Calculated properties

When TaPO5 (P4/nmm) is calculated with HSE, the mean atomic volume is 11.9 A^3/atom. Experiment gives TaPO5 (P21/c) a volume of 14.08 Å³/atom (diffraction).

We ran MACE-MPA-0 (machine-learned potential) on CsNaOsO4 (I-4) and found that its mean atomic volume is 23.8 A^3/atom.